compound, space group, case, theory, remark, result, observed
Mg₂Al₂Se₃S₂, P3̄m1, -, r2SCAN+rVV10, -, magnetic moment 0.0 μB/atom, -
AgMn₆As₇O₂₄, P2₁/m, -, r2SCAN+U, -, largest local moment 4.24 Bohr magnetons; saturation magnetisation μ_0M_s 0.00 T; energy of the lowest non-ferromagnetic order relative to the ferromagnetic state -6 meV per magnetic atom, -
Ca4Ga3Ge, Pmm2, (001) surface, DFT-r2SCAN, "on the second side of (001), next to Ca and Ga", activation barrier Ea for N₂(ads) dissociation calculated with the r2SCAN functional 1.02 eV; r2SCAN activation energy for N₂ dissociation from the gas phase 0.81 eV; r2SCAN final-state (FS) energy of N₂ split into neighbouring adsorbates -0.45 eV; r2SCAN TS energy for N₂ dissociation relative to the gas-phase molecule and clean surface 0.806 eV, -
AgMg₂InS₄, Cmmm, -, r2SCAN+rVV10, -, modulus of elasticity in shear 43 GPa; Young modulus 110 GPa, -
NbH, Cccm, -, DFT-r2SCAN, -, magnetic moment 0.0 μB/atom, -
potassium chromium trifluoride (KCrF₃), C2/m, -, r2SCAN+U, -, largest local moment 3.11 Bohr magnetons; saturation magnetisation μ_0M_s 0.00 T; energy of the lowest non-ferromagnetic order relative to the ferromagnetic state -2 meV per magnetic atom, "ordered moment 3.34 μB (for Cr, at 10 K, by neutron diffraction, on a polycrystal)"
FeCuAl, P4/nmm, (110) surface plane, DFT-r2SCAN, -, OH adsorption energy (r2SCAN) -0.93 eV; OOH adsorption energy (r2SCAN) 2.96 eV; ΔEad(OH) − ΔEad(OOH) from DFT with r²SCAN -3.891 eV, -
K₂SnTe₃, Cmce, -, DFT-HSE06, -, ΔEf -0.8 eV atom⁻¹, -
Hf₂GeAs₃, P4̄m2, -, DFT-r2SCAN, -, magnetic moment 0.0 μB/atom, -
In₂AlP₃, I4̄m2, (101) surface plane, DFT-r2SCAN, may be polar, surface energy per unit area 1.1 J/m², -
thallium hexafluorogermanate (Tl₂GeF₆), P3̄m1, -, DFT-r2SCAN, -, bulk modulus 32 GPa, -
GeSi₁₅F₆₄, P4̄3m, -, DFT-r2SCAN, -, V/N 15 Å³ per atom, -